When Mn5W4 (P-3m1) is calculated with PET-OMat-S (machine-learned potential), the volume is 13 Å³ per atom.
When C4H4I2HgN2 (C2/c) (on the lattice of C4H4Br2HgN2) is calculated with r2SCAN+D3(BJ), the calculated band gap is 1.2 eV.
When H2TeNF5 (P21) is calculated with G0W0+BSE, the binding energy of the lowest direct exciton is 2.705 eV, the energy of the lowest bright exciton is 4.561 eV and the refractive index at 589 nm with excitons is 1.477.
We ran r²SCAN on Rb2PbCd2Se4 (C2/m) (at 6 GPa) and found that its median energy of the optical transitions is 5.075 eV.
When Cd3Mg3S4Se2 (C2/m) is calculated with MGGAC, the calculated band gap is 2.1 eV.
When C4H9Cl2F3O3PSeSb (P21/c) (using the C4H9Cl2F3O3PSSb cell parameters) is calculated with r2SCAN+D3(BJ), the mean distance to the nearest neighbour is 1.413 Å and the mean distance from the Se site to its 3 nearest neighbours is 1.626 Å.
When Y2Rh5P2 (P4/mmm) is calculated with r2SCAN+rVV10 (remark: doubtful), the density of states within about 0.2 eV of the Fermi level is 0.454 states/eV per atom.
When KAsTe3 (Immm) is calculated with r²SCAN, the calculated band gap is 0.0 eV.
When Zr4FeAl2O (P-3m1) is calculated with SevenNet-l3i5 (machine-learned potential), the elastic constant C11 is 164.3 GPa, the elastic constant C12 is 111.6 GPa, the elastic constant C13 is 85.70 GPa, the elastic constant C33 is 251.8 GPa and the elastic constant C44 is -82.23 GPa.
We ran HSE06 on MoCu2 (I4/mmm) and found that its bulk modulus is 181 GPa.
We ran MACE-MPA-0 (machine-learned potential) on Zn4InAlO7 (P63/mmc) and found that its elastic constant C44 is 44.67 GPa, its Poisson's ratio (Hill average) is 0.344, its longitudinal speed of sound in a polycrystal is 6.205 km/s, its transverse speed of sound in a polycrystal is 3.027 km/s and its elastic Debye temperature is 441.9 K.
We ran HSE06 on B1 InP (ε_biax = -1.5% in the (001) plane) and found that its volume is 20 Å³ per atom. Experimentally, unstrained InP (F-43m) has a volume of 25.03 Å³/atom (diffraction).
When V5W2Cr (I4/mmm) (at 6 GPa) is calculated with r²SCAN, the calculated band gap is 0.0 eV.
We ran PET-OMat-S (machine-learned potential) on Ba3V2O7 (I4/mmm) (remark: without LO-TO splitting) and found that its highest zone-center phonon frequency is 597 cm⁻¹.
We ran HSE06 on Ag3PS4 (I-42m) (ε_biax = -1% in the (001) plane) and found that its calculated smallest direct gap is 2.579 eV, its energy relative to the unstrained cell is 0.729 meV/atom and its mean in-plane stress, positive in tension is -0.505 GPa. Experimentally, unstrained Ag3PS4 (Pmn21) has a band gap of 2.43 eV (powder, diffuse reflectance).
When BaSrP2F10 (Imm2) is calculated with PET-MAD-S 1.6+D3(BJ) (machine-learned potential), the lowest optical phonon at the zone centre (negative if imaginary) is -149.6 cm⁻¹.
We ran GGA-PBEsol on SrRuO3 (Imma) and found that its volume is 12 Å³ per atom. In experiments on SrRuO3 (Pnma), the volume is 12.08 Å³/atom (diffraction).
We ran PET-OMat-S (machine-learned potential) on PdFe2B (Cmcm) and found that its formation energy is -0.1 eV per atom.
When Ga2AlB2As5 (Cm) (ε_biax = -0.5% in the (010) plane) is calculated with GGA-PBEsol (remark: doubtful: the gap is so narrow that the bands may be inverted), the mean electron effective mass is 0.35 electron masses.
When CoNi2Pd3 (R32) is calculated with rev-vdW-DF2, the density of states within about 0.2 eV of the Fermi level is 1.454 states/eV per atom, the spin polarisation near the Fermi level is -78.33 % and the largest spin moment on one atom is 1.990 μB.
When CrWCo10 (Cm) is calculated with r²SCAN (remark: doubtful), the density of states within about 0.4 eV of the Fermi level is 0.902 states/eV per atom, the spin polarisation near the Fermi level is -40.98 % and the largest spin moment on one atom is 2.113 μB.
We ran r²SCAN on Rh7Si (Fm-3m) and found that its volume is 14 Å³ per atom.
We ran vdW-DF-C09 on MoCo2Ni (P4/mmm) and found that its mean Fermi velocity is 2.151 10⁵ m/s.
We ran TASK on Cs2LiAlH6 (Fm-3m) and found that its hole mass (harmonic mean over directions) is 1.067 m_e and its median energy of the optical transitions is 9.703 eV.
When Al8SiCN4S2 (Amm2) (-4.5% uniaxial deformation along [100], cell otherwise fixed) is calculated with BLYP, the calculated band gap is 0.0 eV.
When CrMoPAs3 (Cm) is calculated with PET-OMat-S (machine-learned potential), the volume is 16 Å³ per atom.
When 3R-Ta2CS2 (R-3m) is calculated with rVV10, the density of states within about 0.2 eV of the Fermi level is 0.286 states/eV per atom.
We ran r²SCAN on Pt2Co4Pd (R3m) and found that its net magnetic moment is 1.2 μB per atom.
When Sr3NiN2O (P4/mmm) (ε_biax = +1.5% in the (001) plane) is calculated with GGA-PBEsol (remark: doubtful: the gap is so narrow that the bands may be inverted), the hole mass (harmonic mean over directions) is 0.832 m_e.
When CoNiGeSi (Pm) (ε_biax = +1% in the (001) plane) is calculated with r²SCAN, the density of states within about 0.2 eV of the Fermi level is 0.310 states/eV per atom, the energy relative to the unstrained cell is 2.330 meV/atom and the mean in-plane stress, positive in tension is 3.071 GPa.
We ran r²SCAN on Ca3YNP2 (Immm) (+1.5% uniaxial strain along [001], other dimensions held) and found that its mean distance to the nearest neighbour is 2.558 Å, its shortest distance from N to its first shell of neighbours is 2.282 Å and its longest distance from N to its first shell of neighbours is 2.583 Å.
We ran HSE06 on BaAl2Ga2O7 (P63/m) (at 3 GPa) and found that its calculated smallest direct gap is 5.958 eV and its hole mass (harmonic mean over directions) is 2.142 m_e.